antiperovskite Lu₃InN (Pm3̄m) | GGA-PBEsol | volume: 19.7 Å³/atom; vs experiment: volume = 20.39 Å³/atom (diffraction)
MnBi₂Te₄, two-dimensional crystal, isotropic in-plane strain of +1% | GGA-PBE | ionization energy: 4.89 eV
SnGeSSe (Pmc2₁), (001) in-plane biaxial strain of -1% | rev-vdW-DF2 | lattice constant a: 3.875 Å | lattice constant b: 4.449 Å | lattice constant c: 11.04 Å | density: 5.274 g/cm³ | mean distance to the nearest neighbour: 2.571 Å | shortest distance from Ge to its first shell of neighbours: 2.499 Å
Ba2TeSeO6 (Pm) | r2SCAN meta-GGA (remark: doubtful: it includes the strain energy of another functional's geometry) | energy of formation: -2.12 eV/atom
Mn₃Co₆In₂Sb (P3̄m1) | GGA-PBEsol | net moment: 1.20 μB/atom
Sr₃Hf₂SnO₉ (P3̄m1), (0001) in-plane biaxial strain of -0.8% | GGA-PBEsol | calculated band gap: 4.29 eV
NaCl-type LiI, (001) in-plane biaxial strain of -3% | DFT-LDA | lowest optical phonon at the zone centre (negative if imaginary): 113.0 cm⁻¹ | mean electronic relative permittivity: 4.623 | long-wavelength refractive index (mean over directions): 2.150 | birefringence (extraordinary less ordinary index): 0.014; vs experiment: unstrained LiI (Fm-3m): electronic permittivity = 3.8 (tabulated); unstrained LiI (NaCl type, Fm-3m): refractive index = 1.96 (single crystal, at 470 nm)
NiCuZn2 (Pmmm), +2.4% biaxial strain in the (010) plane | GGA-PBE | volume: 12.6 Å³/atom